Computed values

Task: estimate the r²SCAN+rVV10 result for Nb5In2 (space group C2/m).
Answer: ρ$_{calc}$ 8.75 g/cm3, energy relative to competing phases 56 meV/atom, cohesive energy 5.64 eV/atom and D(E$_F$) 0.87 per eV per atom

Task: estimate the HSE06 result for double perovskite MgO$_6$Pb$_2$Te (space group #225) (remark: without LO-TO splitting).
Answer: highest Γ-point phonon frequency 789 cm⁻¹
Measurements on MgO6Pb2Te (Fm-3m) find a highest zone-centre phonon of 761 cm⁻¹ (powder, Raman).

Q: What does G₀W₀@r²SCAN give for SSe$_4$Zn$_5$ (space group #160)?
A: The calculated G0W0 band gap is 2.79 eV.
In experiments on ZnS0.2Se0.8 (P63mc), the band gap is 2.84 eV (nanostructure, UV-vis absorption edge).

Q: What does r²SCAN give for the (10$\bar{4}$) surface plane of Hf$_3$O$_{12}$Sc$_4$ (space group #2)?
A: The E$_{surf}$ is 1.19 J/m².

Q: What does r²SCANh give for GeSnTe$_2$ (space group #6)?
A: The V/N is 31.0 A^3/atom.

Task: estimate the r²SCAN result for CoV (space group #221).
Answer: maximum magnetic moment on an individual atom 1.56 μB, J$_s$ 0.95 T, Fermi-level spin polarization magnitude 63 % and energy by which FM order is favored over the best competing order 77 meV per magnetic atom

Task: estimate the r²SCAN result for PaRe$_4$Y (space group #164).
Answer: V/N 18.6 A^3/atom

Q: What does r²SCAN give for Gd2HgS4 (space group I-42d)?
A: The formation enthalpy is -1.69 eV/atom.

Task: estimate the r²SCAN result for Ca$_2$CoN$_2$Ni (space group #136).
Answer: V/N 14.7 A^3/atom

Q: What does r²SCAN give for the (130) surface of Ta3AlC (space group Cmcm)?
A: The r²SCAN adsorption energy of H is -1.25 eV.

Q: What does r²SCAN+rVV10 give for the (10$\bar{1}$1) surface plane of CS$_{14}$ (space group #166)?
A: The E$_{surf}$ is 0.14 J/m².

Q: What does r²SCAN+rVV10 give for NbRhP (space group Pnma)?
A: The formation enthalpy is -0.99 eV/atom.

Q: What does r²SCAN give for BaGaAlS4 (space group P4/nbm)?
A: The bulk modulus B is 35 GPa.

Q: What does r²SCAN give for the (10-14) surface of Sr2Mg2Ga15 (space group R-3m)?
A: The E$_{surf}$ is 0.58 J/m².

Q: What does r²SCAN+rVV10 give for scheelite-type potassium pertechnetate?
A: The ρ$_{calc}$ is 3.43 g/cm3, the energy relative to competing phases is -155 meV/atom and the cohesive energy is 5.01 eV/atom.

Task: estimate the r²SCAN+rVV10 result for O$_{15}$Pb$_{16}$Se (space group #8).
Answer: formation enthalpy -1.19 eV/atom